Calculated properties

DFT (PBEsol) gives a (100)-oriented orthorhombic Al₂NiPt surface [Pmn2₁] (6.2 Å thick film) an average distance from each atom to its closest neighbor of 2.448 Å, a film thickness (nucleus to nucleus) of 4.131 Å and a shortest nearest-neighbor distance of 2.398 Å.
PET-OMAD-S (machine-learned potential) predicts that orthorhombic Rb₂S₃ [Cmc2₁] has a volume of 29.2 A^3/atom. Measurements on Rb2S3 (Cmc21) find a volume of 30.28 Å³/atom (diffraction).
MACE-MPA-0+D3(BJ) (machine-learned potential) gives a neutral Y monovacancy (V_Y) in rhombohedral InYO₃ [R32] (30-atom host supercell, chemical potentials taken from the elemental phases) a formation energy E_f of 12.97 eV.
DFT (PBE) predicts that Sc2PtLi [Fm-3m] has a density of states N(E) averaged over approximately EF ± 0.2 eV of 0.751 states/eV per atom and a mean magnitude of the group velocity on the Fermi surface of 2.342 10⁵ m/s.
r2SCAN meta-GGA predicts that the (110) surface of rock-salt ZnO [Fm-3m] (9.1 Å film) has a theoretical smallest valence-to-conduction band gap at the same k-point of 0.466 eV. In experiments on bulk ZnO (wurtzite, P63mc), the band gap is 3.44 eV (direct, low temperature).
PET-OMAD-S (machine-learned potential) gives CuSn4AuBi4 [C2] a volume of 26.3 A^3/atom.
DFT (PBEsol) predicts that L12 Au₃Pt (remark: doubtful) has a density of states N(E) averaged over approximately EF ± 0.4 eV of 0.443 states/eV per atom.
PET-OMat-S (machine-learned potential) predicts that tetragonal NiFe₄ [I4/mmm] has a bulk modulus B of 143 GPa. In experiments on Fe0.8Ni0.2 (alloy, ε (hcp), P63/mmc), the bulk modulus is 171.8 GPa (high-pressure phase, extrapolated to zero pressure, diamond-anvil XRD).
r2SCAN meta-GGA gives a (010)-oriented orthorhombic Mn₂WB₄ surface [Immm] (4.6 Å thick film) a work function φ of 5.02 eV.
DFT (PBE) gives a (010)-oriented monoclinic Si₂GeN₄ surface [P2₁/m] (4.5 Å thick film) a theoretical Eg of 0.61 eV.
DFT (PBEsol) gives rhombohedral Al₄HfBa [R3m] ((111) biaxial strain, ε∥ = +1%) a density of states N(E) averaged over approximately EF ± 0.4 eV of 0.604 states/eV per atom.
DFT-LDA gives a (111)-oriented fluorite-type CoSi₂ surface [Fm-3m] (9.2 Å thick film) a density of states N(E) averaged over approximately EF ± 0.2 eV of 0.703 states/eV per atom.